First-principles data

In experiments on MgS (Fm-3m), the volume is 17.61 Å³/atom (diffraction). LDA predicts that wurtzite MgS has a volume of 22 Å³ per atom.
PBEsol predicts that orthorhombic Ga4As3Sb [Amm2] (same cell size and shape as Ga4P3Sb) has a lowest optical phonon at the zone centre (negative if imaginary) of 28.89 cm⁻¹.